DFT results

Within LDA, Ti3Nb2Al2C3 (space group R-3m) is found to have a near-Fermi-level density of states (DOS, window half-width ≈ 0.4 eV) of 0.368 states/eV per atom.
The (1 0 0) face of Ga₂Zn₂Sc (space group I4/mmm) (3.9 Å thick film) was studied in LDA, where its near-Fermi-level density of states (DOS, window half-width ≈ 0.2 eV) equals 0.508 states/eV per atom.
Within LDA, CaPdO3 (space group Cmcm) is found to have a volume per atom of 10.7 Å³/atom.
The (110) surface of Ti2TaNbC4 (space group P4mm) (6.6 Å film) was studied in r2SCAN+SOC, where its work function equals 3.74 eV.
Within HISS, the (101̄0) face of Co₃Ti₂Si (space group P6₃/mmc) (4.1 Å thick film) (remark: doubtful: it includes the strain energy of another functional's geometry) is found to have a surface formation energy of 2.92 J/m².
A 2D sheet of GeO (germanium monoxide) (space group Pmn2₁) (2-layer stack) was studied in r2SCAN+rVV10, where its conduction band minimum below the vacuum level equals 3.22 eV.
Within vdW-DF-C09, a neutral Sb vacancy (site 2 of 2) in In3GaSb4 (space group C2) (24-atom cell) is found to have a near-Fermi-level density of states (DOS, window half-width ≈ 0.4 eV) of 0.428 states/eV per atom.
Within GGA-PBEsol, orthorhombic indium tungstate is found to have a volume per atom of 18.9 Å³/atom. Experiment gives In2W3O12 (Pbcn) a volume of 18.38 Å³/atom (diffraction).
Within WC, the (0001) surface of W3Mo2 (space group R-3m) (9.1 Å film) (remark: doubtful: it includes the strain energy of another functional's geometry) is found to have a surface formation energy of 3.88 J/m².
Within HSE, the (100) surface of AmOCl (space group P4/nmm) (5.9 Å film) is found to have a net magnetization of 2.00 Bohr magnetons per atom.
Within HSE, the (1 1 0) face of ordered Ta₁.₅Nb₀.₅Mo (space group P4/mmm) (6.8 Å thick film) (remark: doubtful: it includes the strain energy of another functional's geometry) is found to have a surface formation energy of 2.85 J/m².
Within WC, the (1 0 0) face of CrTiHf₂N₄ (space group I4̄m2) (6.6 Å thick film) is found to have a near-Fermi-level density of states (DOS, window half-width ≈ 0.2 eV) of 0.338 states/eV per atom and a largest single-site spin moment (m_max) of 3.398 μ_B.
Within LDA, Ga₃InSe₃S (space group Pm) is found to have a harmonic mean of the directional hole effective masses of 0.219 mₑ.
Within HISS, the (1 1 0) face of Rh₅Ir₃ (space group P4/mmm) (7.6 Å thick film) is found to have a near-Fermi-level density of states (DOS, window half-width ≈ 0.2 eV) of 0.944 states/eV per atom.
MoW₂N₃ (space group P6̄m2) was studied in GGA-PBEsol, where its bulk modulus equals 393 GPa.
AlCo₈ (space group I4/mmm) was studied in GGA-PBEsol, where its E_form equals -0.09 eV/atom.